First-principles data

ZnSnSe2 in P-6m2 by rev-vdW-DF2 => density 4.635 g/cm^3, average nearest-neighbor distance 2.576 Å, lattice constant a 4.003 Å, c-axis lattice parameter 17.66 Å, mean radius of the first coordination shell around the selenium site 2.605 Å
Ga5CdP4 in R3m by LDA => density 4.693 g/cm^3, average nearest-neighbor distance 2.345 Å, lattice constant a 3.768 Å, c-axis lattice parameter 50.51 Å, avg. NN distance at the Cd site (4 neighbors) 2.708 Å
ScBN2 in C2/m by GGA-PBE => density 3.668 g/cm^3, average nearest-neighbor distance 1.746 Å, lattice constant a 13.68 Å, lattice parameter b 2.775 Å, c-axis lattice parameter 6.003 Å, ∠(a, c) of the conventional cell 92.82 degrees
GaVS2Se2 in P-6m2 by PBE+D3(BJ) => density 5.125 g/cm^3, average nearest-neighbor distance 2.471 Å, lattice constant a 3.385 Å, c-axis lattice parameter 11.19 Å, avg. NN distance at the Ga site (6 neighbors) 2.447 Å
Pt2NbSi3 in Pmc21 by r²SCAN => density 10.26 g/cm^3, average nearest-neighbor distance 2.455 Å, lattice constant a 3.561 Å, lattice parameter b 9.357 Å, c-axis lattice parameter 5.514 Å, avg. NN distance at the Nb site (10 neighbors) 2.726 Å
Zn3BeMg2Te6 in P3m1 by GGA-PBEsol => density 4.919 g/cm^3, average nearest-neighbor distance 2.606 Å, lattice constant a 4.305 Å, c-axis lattice parameter 21.44 Å, avg. NN distance at the Be site (4 neighbors) 2.543 Å
TaSnSe4 in P-6m2 by PBE+D3(BJ) => density 7.483 g/cm^3, average nearest-neighbor distance 2.675 Å, lattice constant a 3.581 Å, c-axis lattice parameter 12.30 Å, avg. NN distance at the Sn site (6 neighbors) 2.722 Å
Sn2LaLiO6 in I-42m by GGA-PBEsol => density 6.296 g/cm^3, average nearest-neighbor distance 2.128 Å, lattice constant a 5.574 Å, c-axis lattice parameter 8.137 Å, avg. NN distance at the Li site (20 neighbors) 3.083 Å
GeO in Pmn21 by rev-vdW-DF2 => density 4.584 g/cm^3, average nearest-neighbor distance 1.942 Å, lattice constant a 3.018 Å, lattice parameter b 4.544 Å, c-axis lattice parameter 4.682 Å, avg. NN distance at the Ge site (3 neighbors) 1.958 Å
CdZnTe2 in P3m1 by r²SCAN => density 5.647 g/cm^3, average nearest-neighbor distance 2.701 Å, lattice constant a 4.459 Å, c-axis lattice parameter 7.394 Å, avg. NN distance at the Zn site (4 neighbors) 2.689 Å
TiSi3Ge4 in P-43m by GGA-PBEsol => density 3.913 g/cm^3, average nearest-neighbor distance 2.433 Å, lattice constant a 5.639 Å, avg. NN distance at the Ti site (4 neighbors) 2.499 Å
rock-salt AgCl in Fm-3m, +3% uniaxial strain along [001] by r²SCAN => density 5.528 g/cm^3, average nearest-neighbor distance 2.746 Å, minimum distance from Cl to its nearest neighbors 2.746 Å, longest Cl bond length in the first coordination shell 2.856 Å, average lateral strain -0.973 % [experimental value: unstrained AgCl (chlorargyrite, Fm-3m): density = 5.571 g/cm³ (X-ray)]
CuRh2Se4 in Fd-3m, -1% biaxial strain in the (110) plane by GGA-PBEsol => density 7.319 g/cm^3, average nearest-neighbor distance 2.395 Å, minimum distance from Rh to its nearest neighbors 2.458 Å, longest Rh bond length in the first coordination shell 2.464 Å, lattice strain perpendicular to the (110) planes 1.333 %
IrRuGe in P63/mmc by GGA-PBEsol => density 14.56 g/cm^3, average nearest-neighbor distance 2.525 Å, lattice constant a 4.238 Å, c-axis lattice parameter 5.364 Å, avg. NN distance at the Ru site (3 neighbors) 2.447 Å
Ba3ZrNb2O9 in Cmmm by r²SCAN => density 6.524 g/cm^3, average nearest-neighbor distance 2.221 Å, lattice constant a 5.845 Å, lattice parameter b 17.53 Å, c-axis lattice parameter 4.139 Å, avg. NN distance at the Nb site (5 neighbors) 2.048 Å
WCdSr2O6 in Pmmn by r²SCAN => density 6.745 g/cm^3, average nearest-neighbor distance 2.088 Å, lattice constant a 5.783 Å, lattice parameter b 8.210 Å, c-axis lattice parameter 5.885 Å, shortest distance between tungsten and a neighbouring atom 1.885 Å
ReWS2Te2 in P-6m2 by PBE+D3(BJ) => density 9.165 g/cm^3, average nearest-neighbor distance 2.558 Å, lattice constant a 3.379 Å, c-axis lattice parameter 12.63 Å, avg. NN distance at the W site (6 neighbors) 2.708 Å
Mo2RuCo in P4/mmm by GGA-PBEsol => density 10.87 g/cm^3, average nearest-neighbor distance 2.626 Å, lattice constant a 2.685 Å, c-axis lattice parameter 7.460 Å, avg. NN distance at the Mo site (14 neighbors) 2.815 Å
GeHf3O8 in Cmmm by GGA-PBE => density 8.519 g/cm^3, average nearest-neighbor distance 2.002 Å, lattice constant a 6.727 Å, lattice parameter b 6.755 Å, c-axis lattice parameter 6.315 Å, avg. NN distance at the Hf site (6 neighbors) 2.089 Å
TiSrO3 in P3m1 by GGA-PBE => density 4.752 g/cm^3, average nearest-neighbor distance 2.101 Å, lattice constant a 3.523 Å, c-axis lattice parameter 5.964 Å, avg. NN distance at the Ti site (7 neighbors) 2.181 Å [experimental value: TiSrO3 (isometric, Pm-3m): density = 5.13 g/cm³ (single crystal)]
PdAu in I4/mmm by r²SCAN => density 15.51 g/cm^3, average nearest-neighbor distance 2.814 Å, lattice constant a 4.006 Å, c-axis lattice parameter 16.20 Å
MnTe in I-4m2 by GGA-PBE => density 4.962 g/cm^3, average nearest-neighbor distance 2.708 Å, lattice constant a 4.459 Å, c-axis lattice parameter 6.146 Å, avg. NN distance at the Te site (4 neighbors) 2.708 Å [experimental value: MnTe (hexagonal, P63/mmc): density = 6 g/cm³ (298 K)]
SrCl2 in Pnnm by GGA-PBEsol => density 2.691 g/cm^3, average nearest-neighbor distance 2.872 Å, lattice constant a 6.629 Å, lattice parameter b 6.645 Å, c-axis lattice parameter 4.442 Å, avg. NN distance at the Sr site (6 neighbors) 2.876 Å [experimental value: SrCl2 (fluorite, Fm-3m): density = 3.052 g/cm³ (300 K, X-ray)]
PdLi in P-6m2 by GGA-PBE => density 6.683 g/cm^3, average nearest-neighbor distance 2.632 Å, lattice constant a 2.797 Å, c-axis lattice parameter 4.158 Å, avg. NN distance at the Pd site (12 neighbors) 2.715 Å [experimental value: a = 2.767, c = 4.149 Å (diffraction)]